Simulation summary

At the r2SCAN shifted to the HSE06 gap level, K₂S₃O₆ (potassium trithionate) (Pnma, orthorhombic) shows an optical absorption edge at 1 μm⁻¹ (direct transitions only) of 5.36 eV, a calculated E_onset − E_g of 0.30 eV, an optical absorption edge at 10 μm⁻¹ (direct transitions only) of 6.80 eV, a direct absorption coefficient at 589 nm of 0.00 per μm and a theoretical maximum power conversion efficiency of a 0.5 μm thick solar cell from direct absorption of 0.0 %.
According to r2SCAN meta-GGA, La8PtAu2 (C2/m) has an imaginary part of the interband dielectric function at 3 eV of 7.6 and an imaginary part of the interband dielectric function at 5 eV of 6.3.
At the r2SCAN meta-GGA level, the calcium manganese germanide CaMnGe (P4/nmm, tetragonal) shows a maximum spin moment within an atomic sphere of 3.91 μB. Measurements on it find an ordered moment of 3.34 μB (powder, for Mn, neutron diffraction).
According to r2SCAN meta-GGA, the W-Cr-Co compound WCrCo₂ (P4/mmm, tetragonal) has an ε_1 at 633 nm of 2.2 and an imaginary relative permittivity (2nk) at 633 nm of 41.
According to r2SCAN meta-GGA, the W-Pd-Au compound WPd₄Au (Pmmm, orthorhombic) has an optical reflectivity R at 450 nm of 62 %, an optical reflectivity R at 550 nm of 63 %, an optical reflectivity R at 633 nm of 64 % and an optical reflectivity R at 650 nm of 64 %.
According to r2SCAN+rVV10 shifted to the HSE06 gap, TlGaSe₂ (thallium gallium diselenide) (I4/mcm, tetragonal) has a calculated E_onset − E_g of 1.08 eV, an optical absorption edge at 10 μm⁻¹ (direct transitions only) of 2.62 eV, a direct absorption coefficient at 589 nm of 1.4 per μm and a theoretical maximum power conversion efficiency of a 0.5 μm thick solar cell from direct absorption of 9.6 %.
According to HSE06 hybrid DFT, the potassium indium protactinium chloride KIn₂PaCl₈ (P2/m, monoclinic) has a calculated bandgap energy of 1.80 eV.
According to HSE06 hybrid DFT, LiCaBO₃ (lithium calcium borate) (Pbca, orthorhombic) has a calculated direct band gap of 7.04 eV and a calculated band gap with SOC of 7.04 eV.
At the r2SCAN meta-GGA level, the Cr-Co-Pt compound CrCoPt₂ (P4/mmm, tetragonal) shows a modulus of rigidity (G) of 111 GPa, a Young's modulus E of 282 GPa, a Poisson's ratio σ of 0.26, a crystallographic density D_x of 14.9 g/cm3, a B of 198 GPa and a universal anisotropy of 0.40.
According to r2SCAN meta-GGA, the Hf-Co-Ir-Ga compound HfCoIrGa (F4̄3m, cubic) has a C11 of 267 GPa, a C12 of 165 GPa and a C44 of 98.2 GPa.
At the r2SCAN meta-GGA level, Ti3TaN2 (Cmcm) shows a DOS at the Fermi level (SOC included) of 0.41 per eV per atom and a cohesive energy with SOC of 6.51 eV per atom.
According to r2SCAN meta-GGA, the hafnium manganese silicide HfMn₁₀Si₂ (Cmcm, orthorhombic) has a first-neighbor distance r(Mn–Si) of 2.41 angstrom, a minimum Mn–Mn interatomic distance of 2.50 angstrom and a first-neighbor distance r(Hf–Mn) of 2.95 angstrom.